DFT results

With r²SCAN+rVV10, we obtain for CsKSe3 in Cmc21 a V/N of 33.4 Å3/atom.
With r²SCAN+rVV10, we obtain for CaAgI in P$\bar{3}$m1, trigonal a V/N of 32.4 Å3/atom.
With r²SCAN+rVV10, we obtain for NiAs-type TiSe in P6$_3$/mmc, hexagonal a V/N of 17.7 Å3/atom. In experiments on it, the volume is 17.06 Å³/atom (diffraction).
Calculations on Ti$_2$Pd$_3$Pt$_3$ in P6$_3$/mmc, hexagonal with r2SCAN yield a V/N of 14.9 Å3/atom.
Calculations on Zr3Ti3MoSb2 in P-62m with r2SCAN yield a V/N of 20.1 Å3/atom.
Calculations on MgSbAsO6 in P312 with PBE yield a V/N of 11.3 Å3/atom.
With optB86b-vdW, we obtain for SnSb2Te4 in R-3m a V/N of 32.4 Å3/atom. In experiments on SnSb2Te4 (R-3m), the volume is 31.94 Å³/atom (diffraction).
Calculations on CsHg$_2$InF$_6$ in I$\bar{4}$, tetragonal with r²SCAN+rVV10 yield a V/N of 22.4 Å3/atom.